Calculated properties

| Compound | Space group | expt. | Theory | Cell volume per atom [Å³/atom] |
|---|---|---|---|---|
| InGaNAs | P3m1 | - | DFT (PBE) | 19.7 |
| SnGe3 (tin germanide) | P-4m2 | - | DFT (PBE) | 26.9 |
| Be2Zn4Te2SSe3 | Cm | - | DFT (PBEsol) | 21.8 |
| SnGe3O8 | Immm | - | DFT (PBEsol) | 10.1 |
| Ba2F2BrI | P4mm | - | DFT (PBEsol) | 26.5 |
| AlIn2Ga3N6 | Cm | - | DFT (PBE) | 12.9 |
| c-BP | - | volume = 11.68 Å³/atom (diffraction) | r²SCAN+rVV10 | 11.6 |
| Si2GeN4 | P21/m | - | revPBE+D3(BJ) | 11.0 |
| Ge3SnSi2N8 | Pm | - | PET-MAD-S 1.6 (machine-learned potential) | 12.3 |
| Mg3ZnO4 (magnesium zinc oxide) | Pm | - | PW91 | 12.4 |
| alpha-cristobalite SiO2 | - | volume = 14.35 Å³/atom (diffraction) | SevenNet-l3i5 (machine-learned potential) | 15.4 |
| intermetallic TiAl2 | Cmmm | volume = 16.09 Å³/atom (diffraction) | r2SCAN meta-GGA | 15.7 |
| B6N3Sb2P | P31m | - | r²SCAN+SOC | 10.8 |
| In3PAs2 | Imm2 | - | DFT-LDA | 26.3 |
| InSe (indium selenide) | P-1 | - | PET-MAD-S 1.6+D3(BJ) (machine-learned potential) | 26.9 |
| intermetallic SrLi | Pm-3m | - | PBE+D3 | 37.9 |